| formula | space group | theory | remark | top optical phonon [cm⁻¹] | measured |
|---|---|---|---|---|---|
| Zr₉V₄S | Cmcm | r2SCAN meta-GGA | without LO-TO splitting | 312 | - |
| LiMgVO₄ | Cmcm | r2SCAN meta-GGA | without LO-TO splitting | 919 | - |
| NiWO4 | P21/c | r2SCAN+U | has imaginary modes; without LO-TO splitting | 916 | NiWO4 (P2/c): highest zone-centre phonon = 887 cm⁻¹ (powder, Raman scattering) |
| KTlMn₂Cl₆ | C2/c | r2SCAN+U+rVV10 | has imaginary modes; without LO-TO splitting | 319 | - |
| PtCu7 | Fm-3m | r2SCAN meta-GGA | without LO-TO splitting | 264 | - |
| Mg₆SiO₈ | Fm-3m | r2SCAN meta-GGA | without LO-TO splitting | 664 | - |
| Mn₃As | Cmcm | r2SCAN meta-GGA | without LO-TO splitting | 265 | - |
| CaCuN | P4₂/mmc | r2SCAN meta-GGA | without LO-TO splitting | 726 | - |